How well do first-principles methods describe CeNi2 (Fd-3m)?

Debye temperature. Calculations give 293 K with r²SCAN. In the lab it is 227 K.

Lattice constant a. Calculations give 7.119 Å with r²SCAN and 7.062 Å with PBEsol. Experiment gives 7.202 Å (C15 Cu2Mg type), 7.19 Å (Cu2Mg type (C15)) and 7.2 Å (cF24).

Volume. Calculations give 15.05 Å³/atom with r²SCAN and 15.52 Å³/atom with PBE. Experiment gives 15.87 Å³/atom (diffraction) and 15.71 Å³/atom (diffraction).

Band gap. Calculations give 0.00 eV with PBE and 0.00 eV with r²SCAN. In the lab it is 0 eV (a metal, no gap).